Computed values

| Compound | Space group | Case | Method | Remark | Net magnetic moment [μB/atom] | experiment |
|---|---|---|---|---|---|---|
| PdNi | R-3m | - | PBE | - | 0.50 | - |
| Co2Ge | Pnma | - | PBEsol | - | 0.27 | - |
| Ni2Ag3 | - | (100) film, about 8 Å thick, with Au for the outermost Ag | PBEsol | - | 0.11 | - |
| monoclinic manganese(II) pyrovanadate (1 1 0) | C2/m, no. 12 | 5.0 Å thin film | PBE+U | - | 0.91 | - |
| VOCl | Pmmn | sheet, 1 layer | r2SCAN | - | 0.67 | - |
| tetragonal FeNiB2 (1 0 0) | I-4m2, no. 119 | 5.9 Å thin film | PBE | - | 0.34 | - |
| Ti2ZrNbO8 | C222 | - | PBE | - | 0.05 | - |
| orthorhombic MgFeF4 (1 0 0) | Cmmm, no. 65 | 10.0 Å thin film | PBEsol | - | 0.67 | - |
| chromic bromide | - | 2D slab | r2SCAN | - | 0.75 | - |
| CrBr2 | C2/m | - | r2SCAN+rVV10 | not the ground state | 1.33 | - |
| KNi2S2 | I4/mmm | (101) surface, 11.0 Å film | PBE | - | 0.24 | - |
| CoCu3 | C2/c | (001) surface, 5.3 Å film | PBEsol | - | 0.40 | - |
| MgCuO3 | R-3 | (0001) surface, 13.7 Å film | r2SCAN | - | 0.20 | - |
| Sr3CdFe2O6 | C2/m | - | revPBE | - | 0.55 | - |
| L12-ordered Fe3Pt | - | - | WC | - | 1.95 | Fe0.75Pt0.25 (alloy, Fm-3m): saturation moment per atom = 2.2 μB (magnetization) |
| rhombohedral NiFe | R-3m, no. 166 | - | PBE | - | 1.58 | Fe0.5Ni0.5 (alloy, Fm-3m): saturation moment per atom = 1.56 μB (single crystal, 300 K, disordered, volume magnetization) |
| tetragonal MnAuZn2 (1 1 0) | P4/mmm, no. 123 | 5.9 Å thin film | PBEsol | - | 0.80 | - |
| MnNi2Si | - | (110) slab, approx. thickness 8 Å, V instead of the outermost Mn | PBE | - | 0.70 | - |
| cattierite (cobalt disulphide) | - | (0 0 1) surface plane, 5.4 Å thin film | HSEsol | - | 0.33 | - |
| Zr2VWS8 | - | 2D slab | PBE | not the ground state; doubtful | 0.13 | - |
| cubic MnZn (1 1 0) | Pm-3m, no. 221 | 4.2 Å thin film | LDA | - | 1.53 | - |
| hexagonal Mn3Sn (0001) | P63/mmc, no. 194 | 6.4 Å thin film | RPBE | - | 1.59 | - |
| monoclinic CoCu2 | C2/m, no. 12 | - | r2SCAN | - | 0.57 | - |
| IrCuAl2 | - | (110) film, about 8 Å thick, with Ti for the outermost Al | PBEsol | - | 0.03 | - |